With r²SCAN, we obtain for α-quartz germanium(IV) oxide (remark: doubtful: it includes the strain energy of another functional's geometry) an enthalpy of formation of -1.7 eV per atom. Measurements on it find a formation enthalpy of -550 kJ/mol (298 K, thermochemical tables).